Calculated properties

When a two-dimensional (2D) nanosheet of Bi₃SbSe₃Te₃ is calculated with PBEsol (remark: doubtful), the ionization energy is 5.70 eV. We ran vdW-DF-C09 on a (101̄0)-oriented surface of SnC (tin carbide) [P6₃mc] (9.2 Å thick hydrogen-passivated film) (remark: doubtful: it includes the strain energy of another functional's geometry) and found that its γ (relative to bulk and molecular H₂) is -0.045 J/m2. We ran optB88-vdW on Fe substituting for W (site 1 of 4) in W4SeTe7 [Pm] (1 in 8) (remark: doubtful: it includes the strain energy of another functional's geometry) and found that its substitution energy is 1.10 eV. When a sheet of InTaP2Br2 is calculated with PBEsol, the ionization energy is 5.82 eV. We ran PBE on substitutional Al on the Hg site (AlHg) in Cd₃Hg₃S₃Te₂Se [P31m] (1 out of 9) and found that its a-axis length is 7.621 Å, its c is 7.188 Å, its average distance from the dopant site to its 4 nearest neighbors is 2.508 Å and its lattice volume change on a per-atom basis is -0.517 %. When orthorhombic PtSi [Pnma] is calculated with PET-OMAD-S (machine-learned potential), the atomic volume is 14.9 Å3/atom. Experimentally, it has a volume of 14.79 Å³/atom (diffraction). We ran PBEsol on the bcc Ta (111) surface (film thickness 4.7 Å) and found that its specific surface energy is 3.01 J/m2. In the lab, Ta (bcc, Im-3m) shows a mean surface energy of 2.9 J/m² (value for 0 K). When Sn2S3Se [Pm] is calculated with PBE+D3(BJ), the atomic volume is 23.4 Å3/atom. When LiScO₂ (lithium scandium oxide) [P4₁2₁2] is calculated with r²SCAN, the a-axis length is 5.595 Å, the c is 6.588 Å, the density is 2.702 g cm⁻³, the mean nearest-neighbor separation is 1.962 Å and the minimum nearest-neighbour distance is 1.954 Å. When 1T-HfSe₂ [P3̄m1] is calculated with PBE+D3(BJ), the atomic volume is 24.2 Å3/atom. We ran PBE+D3(BJ) on S [P3₂21] (remark: doubtful) and found that its atomic volume is 23.3 Å3/atom. As measured, S (Fddd) has a volume of 25.52 Å³/atom (diffraction). We ran PBE0@PBE on a neutral vacant O site (VO) in low quartz (SiO₂) (27-site supercell) and found that its calculated max. energy gap near EF is 7.874 eV and its calculated energy of the lowest unoccupied state relative to the highest occupied state is 7.874 eV. In the lab, undoped SiO2 (quartz, P3121) shows a band gap of 9.0 eV (approximate).